With GGA-PBE, we obtain for orthorhombic BaSrZr2O6 (Amm2, no. 38) (+1.12% [100]/[010] shear strain) (remark: doubtful) a directional harmonic mean hole mass ⟨1/m_h*⟩⁻¹ of 1.333 m₀.
As measured, MoP (P-6m2) has a density of 7.34 g/cm³. With GGA-PBEsol, we obtain for hexagonal MoP (P6_3/mmc, no. 194) a theoretical density of 7.444 g/cc, an average nearest-neighbor distance ⟨d_NN⟩ of 2.437 Å, a unit cell dimension a of 3.204 Å, a c-axis lattice parameter of 12.74 Å and an average distance from the P site to its 6 nearest neighbors of 2.441 Å.
With RPBE+D3, we obtain for a 2D sheet of Bi2Te2S (uniaxial strain ε_xx = +3.6%, x ∥ shortest lattice vector) (remark: without LO-TO splitting) a top zone-centre optical mode of 210 cm^-1.
Calculations on hexagonal LaFe3Si2 (P6/mmm, no. 191) with GGA-PBE yield a magnetic moment per atom of 0.00 μB per atom.
With GGA-PBEsol, we obtain for tavorite LiHFePO5 (FM ordering) a magnetic moment per atom of 0.56 μB per atom.
In the lab, BiTaO4 (P-1) shows a band gap of 3.06 eV (powder, UV-vis diffuse reflectance). Calculations on tetragonal BiTaO4 (I4_1/amd, no. 141) with PBE0@PBE yield a computed band-gap energy of 4.65 eV.
With PBEsol+D3, we obtain for AgAlSeS (I212121) a computed E_g (direct) of 1.504 eV.
Calculations on rhombohedral GeSb2Te4 (R-3m, no. 166) ((0001) biaxial strain, ε = +0.5%) with r²SCAN (remark: doubtful) yield a density of states N(E) averaged over approximately E_F ± 0.2 eV of 0.322 states/eV per atom.
Calculations on orthorhombic ZrAlPb2 (Pmma, no. 51) with PET-OMat-S (machine-learned potential) yield a heat of formation of 0.07 eV atom⁻¹.
Calculations on monoclinic ScAlN2 (Cm, no. 8) ((010) biaxial strain, ε = -0.5%) with r²SCAN yield a m_e* of 1.15 m₀.
Calculations on t-Te ((10-10) biaxial strain, ε = +1%) with PBE+D3(BJ) yield a ΔE vs. the undeformed cell of 1.313 meV atom⁻¹ and a mean biaxial stress (tension positive) of 0.672 GPa.
Calculations on Sn2ZnO3 (C2/m) with GGA-PBEsol yield a m_e* of 0.43 m₀.
Calculations on tetragonal Al2AsSb (P4/mmm, no. 123) with TPSS yield a density of states N(E) averaged over approximately E_F ± 0.2 eV of 0.520 states/eV per atom.
With WC, we obtain for rhombohedral Ba2LaRuO6 (R-3, no. 148) (external pressure of 2.5 GPa) a magnetic moment per atom of 0.30 μB per atom.
Calculations on Ni6MoSi6 (P6/mmm) (+1.2% biaxial strain in the (0001) plane) with GGA-PBE yield a wavenumber of the lowest-lying optical phonon at the Brillouin zone centre (negative if imaginary) of -76.67 cm^-1.
In the lab, ZrO2 (P42/nmc) shows a band gap of 5.8 eV (tetragonal). With GW (G0W0 from LDA), we obtain for tetragonal ZrO2 a computed band-gap energy of 5.73 eV.
With CHGNet 0.3.0 (machine-learned potential), we obtain for orthorhombic Co2RuO4 (Imma, no. 74) (+1% uniaxial strain parallel to [010]) a V/N of 10.5 Å³/atom.
Calculations on a 2D sheet of Pb2SSe (uniaxially strained in-plane by +1%, normal to a shortest lattice vector) with GGA-PBE yield a wavenumber of the lowest-lying optical phonon at the Brillouin zone centre (negative if imaginary) of 34.73 cm^-1.
With GGA-PBE, we obtain for Sc4GaN5 (I4/mmm) (on the lattice of Sc4InN5) (remark: doubtful: the gap is so narrow that the bands may be inverted) a directional harmonic mean hole mass ⟨1/m_h*⟩⁻¹ of 0.355 m₀.
Calculations on monoclinic TiSi2O6 (C2, no. 5) with rigid-ion Morse (force field) yield a V/N of 14.4 Å³/atom.
Calculations on monoclinic Sn2Ge2C (Cm, no. 8) with PET-OMAD-S (machine-learned potential) yield a V/N of 21.4 Å³/atom.
With PBE0@PBE, we obtain for Ba2LaSbO6 (R-3) (-2% biaxial strain in the (0001) plane) a computed E_g (direct) of 6.619 eV.
Calculations on monoclinic GaInAl2N4 (P2/m, no. 10) (keeping the ScInAl2N4 lattice) with GGA-PBEsol yield a computed band-gap energy of 1.09 eV.
With PET-OMAD-S (machine-learned potential), we obtain for SnSi3Ge4 (Pmm2) a heat of formation of 0.04 eV atom⁻¹.
When SnZrS3 (orthorhombic, Pnma) is measured, the density is 4.302 g/cm³ (calculated from X-ray cell). With GGA-PBEsol, we obtain for rhombohedral SnZrS3 (R3m, no. 160) a unit cell dimension a of 7.016 Å, a c-axis lattice parameter of 8.975 Å, a theoretical density of 3.985 g/cc and an average nearest-neighbor distance ⟨d_NN⟩ of 2.503 Å.
With GGA-PBEsol, we obtain for monoclinic Pb2P2O7 (P2_1/c, no. 14) ((001) biaxial strain, ε = +1.5%) a ΔE vs. the undeformed cell of 0.987 meV atom⁻¹ and a mean biaxial stress (tension positive) of 1.026 GPa.
Calculations on monoclinic TaPO (P2_1/c, no. 14) with MACE-MPA-0 (machine-learned potential) yield a bulk modulus K of 115 GPa.
Calculations on monoclinic NaCrMo2O8 (C2/c, no. 15) with PBE+U yield a V/N of 11.7 Å³/atom.
With GGA-PBEsol, we obtain for Al5P3As2 (I-4m2) a wavenumber of the lowest-lying optical phonon at the Brillouin zone centre (negative if imaginary) of 75.58 cm^-1, a mean electronic dielectric constant ε_∞ of 8.818 and a zero-frequency electronic refractive index (directional average) of 2.970.
Calculations on Heusler MnFe2Al (Fm-3m, no. 225) with GGA-PBEsol (remark: not the ground state) yield a V/N of 11.0 Å³/atom.
With r²SCAN, we obtain for tetragonal ScSi2NbO8 (I-4m2, no. 119) ((110) biaxial strain, ε = -3.6%) a m_e* of 1.67 m₀.
In the lab, PbTiO3 (P4mm) shows a volume of 12.62 Å³/atom (298 K, diffraction). Calculations on orthorhombic PbTiO3 (Amm2, no. 38) with CHGNet 0.3.0 (machine-learned potential) yield a V/N of 13.0 Å³/atom.